Calculated properties

Formula  Symmetry  Case  Method  Remark  Result  experiment
MnBaSb2  I4/mmm  -  GGA-PBEsol  not the ground state  net magnetic moment μ 1.05 μB per atom  -
SnSe  -  2D slab, constrained to the GeSe lattice  GGA-PBEsol  -  ionization potential 4.09 eV  -
LiCo2S4  Fd-3m  -  MACE-MPA-0 (machine-learned potential)  -  mean atomic volume 16.0 A^3/atom  -
CeB6  Pm-3m  -  DFT-LDA  -  net magnetic moment μ 0.09 μB per atom  -
MgCdZnO3  P3m1  -  PET-OMAD-S (machine-learned potential)  without LO-TO splitting  highest phonon wavenumber at q = 0 (without LO–TO splitting) 582 cm-1  -
Ni3IrGe2Si2  Pm  -  GGA-PBEsol  -  lattice constant a 5.267 Å; length of lattice vector b 3.412 Å; lattice parameter c 5.845 Å; density 9.008 g/cc; average nearest-neighbor distance 2.330 Å; β angle of the conventional unit cell 90.37 deg  -
half-Heusler CuMgSb  -  biaxially strained by +1.5% in the (001) plane  PET-MAD-S 1.6 (machine-learned potential)  -  mean atomic volume 20.0 A^3/atom  unstrained CuMgSb (F-43m): volume 19.55 Å³/atom (diffraction)
MoP2  C2/m  -  DFT-LDA  -  near-Fermi-level density of states (DOS, window half-width ≈ 0.2 eV) 0.222 states/eV per atom  -
cubic TiEuO3  -  -  LDA (VWN)  doubtful  near-Fermi-level density of states (DOS, window half-width ≈ 0.2 eV) 0.794 states/eV per atom; DOS spin polarization near EF 73.80 %  -
Bi4AgCo  P2_1/c  -  GGA-PBE  -  density 10.51 g/cc; average nearest-neighbor distance 2.646 Å; lattice constant a 6.913 Å; length of lattice vector b 6.897 Å; lattice parameter c 6.659 Å; β angle of the conventional unit cell 93.47 deg  -
GeGa2Te4  R-3m  constrained to the GeSc2Te4 lattice  rev-vdW-DF2  -  near-Fermi-level density of states (DOS, window half-width ≈ 0.2 eV) 0.637 states/eV per atom  -
AlB5N6  Amm2  -  GFN1-xTB (tight binding)  doubtful: it relaxed to a cell whose proportions differ from the given one's by over 8%  hole effective mass (harmonic mean over directions) 1.801 m_e  -
Hf2LaKO6  Pmm2  -  r²SCAN  -  heat of formation -3.65 eV/atom  -
ferroelectric LiNbO3  R3c  +4.5% shear strain between [1-100] and [0001]  PET-MAD-S 1.6 (machine-learned potential)  -  elastic strain energy 3.867 meV per atom; tangential stress 2.565 GPa  -
WReS2Te2  Pm  -  PBE+D3(BJ)  -  near-Fermi-level density of states (DOS, window half-width ≈ 0.4 eV) 0.364 states/eV per atom  -
Fe3Zr2Si  P6_3/mmc  -  GGA-PBE  -  mean atomic volume 14.4 A^3/atom  -
ordered GeZr0.5Ti0.5O3  P4mm  -  LAK  doubtful: it includes the strain energy of another functional's geometry  energy per atom referenced to the Pmm2 structure -7.61 meV per atom  -
AlFeLa2O6  R-3  biaxially strained by -1.6% in the (0001) plane  GGA-PBEsol  doubtful: the run may have ended in a false, metastable or unconverged electronic or spin state  near-Fermi-level density of states (DOS, window half-width ≈ 0.2 eV) 0.474 states/eV per atom; DOS spin polarization near EF -100 %; largest on-site spin moment 0.874 Bohr magnetons; elastic strain energy 6.563 meV per atom  -
ZnMg2O3  I4/mmm  biaxially strained by -0.75% in the (001) plane  rigid-ion Morse (force field)  -  mean atomic volume 9.3 A^3/atom  -
Ba2NF  P-3m1  -  GGA-PBE  -  mean atomic volume 23.1 A^3/atom  -
Cu3Ti4O12  Im-3  -  r2SCAN+rVV10  doubtful: it includes the strain energy of another functional's geometry  heat of formation -2.36 eV/atom  -
ordered NiGe0.5Si0.5  Pmn2_1  biaxially strained by +3% in the (001) plane  GGA-PBEsol  -  near-Fermi-level density of states (DOS, window half-width ≈ 0.2 eV) 0.281 states/eV per atom  -
InGa2As2Sb  Imm2  -2% biaxial strain in the (001) plane  GGA-PBEsol  -  elastic strain energy 6.029 meV per atom; mean in-plane normal stress in the tension-positive convention -1.882 GPa  -
WMoSe4  P-6m2  -  rev-vdW-DF2  -  lattice constant a 3.302 Å; lattice parameter c 13.06 Å; density 8.020 g/cc; average nearest-neighbor distance 2.543 Å; shortest Se–neighbor distance in the first coordination shell 2.539 Å; first-shell Se bond distance (max.) 2.546 Å  -